Simulation summary

kesterite-type Cu2MnGeS4
functional: HSE06
net magnetic moment: 0.00 μB/atom

L10 NiFe, +1.5% (110) biaxial strain, out-of-plane dimension fixed
functional: PBEsol
net magnetic moment: 1.62 μB/atom
lab value: unstrained NiFe (alloy, Fm-3m): saturation moment per atom = 1.64 μB (magnetic induction)